First-principles data

As measured, In0.5Ga1.5O3 (alloy, monoclinic beta-Ga2O3 type (dominant), C2/m) has a band gap of 4.55 eV (film). According to DFT (r2SCAN), InGa3O6 (Cm) has a calculated minimum direct energy gap of 2.458 eV.

At the PET-OMAD-S (machine-learned potential) level, ordered Zr0.5Ti0.5NbSi2 (Pmm2) shows a lowest zone-center optical phonon frequency (negative if imaginary) of -45.55 1/cm.

According to r2SCAN+rVV10, cubic HfPbO3 has a direction-averaged hole mass m_h (harmonic mean) of 0.499 m_e.

At the PBE+D3 level, InBP2 (P3m1) shows a DOS near E_F (about ±0.2 eV) of 0.118 states/eV per atom.

According to DFT (r2SCAN), a 2D slab of ordered W0.25Mo0.75O3 (under an in-plane biaxial strain of +2%) has a direction-averaged hole mass m_h (harmonic mean) of 1.280 m_e, an E_strain of 5.247 meV per atom and an average in-plane stress (tensile positive) of 3.133 N/m.

Experiment gives unstrained PdCu (Pm-3m) a volume of 13.34 Å³/atom (diffraction). At the DFT (PBEsol) level, B2 PdCu (biaxial ε_∥ = +2%, (001) plane) shows a volume of 13.1 Å³ per atom.

At the DFT (PBE) level, Cd2Ni3Co3N2 (Pmmm) (under uniaxial strain of +4.5% in the [100] direction) shows a total magnetic moment per atom of 0.38 μB per atom.

According to DFT (PBEsol), AuPt3 (Pm-3m) has a DOS near E_F (about ±0.2 eV) of 1.050 states/eV per atom, a mean carrier speed at the Fermi energy of 4.035 10⁵ m/s, a Hill shear modulus of 63.84 GPa, a Young's modulus E in the Hill approximation of 176.9 GPa, an elastic tensor component C11 of 316.5 GPa and an elastic tensor component C12 of 229.2 GPa.

At the DFT (PBE) level, a 2D slab of TaS2 shows a DOS near E_F (about ±0.2 eV) of 0.488 states/eV per atom.

According to DFT (PBEsol), SbGa2AlN4 (P-42m) has a calculated density of 5.595 g/cm3, a mean nearest-neighbour distance of 1.978 Å, an a-axis length of 4.691 Å, a c-axis lattice parameter of 4.644 Å and a mean distance d_avg of the 4 nearest atoms from the Sb site of 2.210 Å.

Measurements on Ta2O5 (β) find a formation enthalpy of -489 kcal/mol (powder, 298.15 K, combustion bomb calorimetry). According to DFT (r2SCAN), Ta2O5 (Pbam) (remark: doubtful: it includes the strain energy of another functional's geometry) has an enthalpy of formation of -2.99 eV atom⁻¹.

Experiment gives BN (hexagonal (h-BN), P63/mmc) a smallest direct gap of 6.4 eV (film, 300 K, photocurrent spectroscopy). At the GW (G₀W₀@LDA) level, h-BN (P63/mmc) (+1.5% strain along [1-100], no Poisson relaxation) shows a calculated minimum direct energy gap of 4.863 eV.

At the DFT (PBE) level, Fe4Mn (I4/mmm) (biaxial ε_∥ = -2%, (001) plane) (remark: doubtful) shows an a-axis length of 2.397 Å, a c-axis lattice parameter of 18.14 Å, a calculated density of 8.867 g/cm3, a mean nearest-neighbour distance of 2.393 Å, a minimum distance from Mn to its nearest neighbors of 2.397 Å and a distance from Mn to its farthest first-shell neighbor of 2.493 Å.

At the DFT (PBE) level, Sn2AuAg (P-3m1) shows a volume of 23.9 Å³ per atom.

According to GLLB-SC, ordered Sn0.5Ge0.5O2 (Pmn21) (under uniaxial strain of +1.5% in the [100] direction) has a calculated minimum direct energy gap of 2.417 eV.

At the DFT (PBE) level, Cu19Rh7Mn2 (P4/mmm) shows a volume of 12.8 Å³ per atom.

According to DFT (PBE), LaPtAl3 (I4mm) has a lowest zone-center optical phonon frequency (negative if imaginary) of 75.44 1/cm.

According to DFT (LDA), AgKH2O2 (Pma2) has a direction-averaged hole mass m_h (harmonic mean) of 1.271 m_e.

According to DFT (PBEsol), VNb2Hf2C5 (R3m) has an a-axis length of 3.154 Å, a c-axis lattice parameter of 38.34 Å, a calculated density of 9.857 g/cm3, a mean nearest-neighbour distance of 2.209 Å, a minimum distance from V to its nearest neighbors of 2.134 Å and a distance from V to its farthest first-shell neighbor of 2.153 Å.

At the DFT (PBEsol) level, Ba2PbZr3O9 (P4/mmm) (remark: doubtful) shows an effective mass of electrons of 0.57 m_e.

At the DFT (PBE) level, Ni3CoSiGe3 (Pm) shows an enthalpy of formation of -0.28 eV atom⁻¹.

According to PET-OMat-S (machine-learned potential), BiRuFe2O6 (R3) has a lowest zone-center optical phonon frequency (negative if imaginary) of 105.6 1/cm.

According to DFT (PBEsol), ordered ScIn0.5Ga0.5O3 (R3) (biaxial ε_∥ = -0.75%, (0001) plane) has a volume of 11.3 Å³ per atom.

In the lab, NbO2 (P42/mnm) shows a density of 5.9 g/cm³ (rutile type) and a = 4.84 Å (rutile). At the DFT (PBEsol) level, rutile NbO2 shows a calculated density of 5.935 g/cm3, a mean nearest-neighbour distance of 2.012 Å, an a-axis length of 4.922 Å, a c-axis lattice parameter of 2.885 Å and a mean distance d_avg of the 6 nearest atoms from the Nb site of 2.043 Å.

Measurements on CsCl (Pm-3m) find a shear modulus of 10 GPa (cubic, 293 K, polycrystal average from single-crystal data), a Young's modulus of 25 GPa (cubic, polycrystal, 293 K), a C11 of 36.8 GPa (CsCl structure, 298 K, adiabatic), a C12 of 8.82 GPa (CsCl type, single crystal, 298 K) and a C44 of 8.04 GPa (CsCl type, single crystal, 298 K). According to PBE+D3(BJ), α-CsCl (Pm-3m) has a Hill shear modulus of 9.89 GPa, a Young's modulus E in the Hill approximation of 24.87 GPa, an elastic tensor component C11 of 35.55 GPa, an elastic tensor component C12 of 7.84 GPa and an elastic tensor component C44 of 7.87 GPa.

In the lab, ZrN (Fm-3m) shows a formation enthalpy of -365.5 kJ/mol (298 K). At the DFT (PBE) level, rock-salt ZrN (Fm-3m) shows an enthalpy of formation of -1.81 eV atom⁻¹.

According to PET-OMat-S (machine-learned potential), Al7P3Sb4 (Imm2) has a Hill shear modulus of 33.33 GPa and a Young's modulus E in the Hill approximation of 84.37 GPa.

At the DFT (PBEsol) level, PtPd3Ge4 (Pm) (on the lattice of PtNi3Ge4) shows a DOS near E_F (about ±0.2 eV) of 0.234 states/eV per atom.

Experiment gives GaAs (F-43m) a Poisson's ratio of 0.24, a microindentation hardness of 720 kgf/mm², a longitudinal speed of sound of 5.24 km/s and a transverse speed of sound of 3.35 km/s (300 K). Experiment gives GaAs (zincblende, F-43m) a Debye temperature of 344 K (300 K). At the GFN1-xTB (tight binding) level, WZ GaAs shows an elastic tensor component C44 of 21.98 GPa, a Poisson's ratio ν_H in the Hill approximation of 0.275, an empirical Vickers hardness estimate of 4.322 GPa, a longitudinal sound velocity v_l (polycrystalline) of 4.296 km/s, a S-wave velocity of the polycrystalline material of 2.395 km/s and a Θ_D (elastic) of 275.0 K.

According to SCAN, Sr2MgReO6 (Fm-3m) (at 20 GPa) has a DOS near E_F (about ±0.2 eV) of 0.407 states/eV per atom.

At the revTPSS level, GaCuBaH6 (F-43m) shows a DOS near E_F (about ±0.2 eV) of 0.115 states/eV per atom.

According to DFT (LDA), HgCa2H6 (I4/mmm) has a DOS near E_F (about ±0.2 eV) of 0.071 states/eV per atom.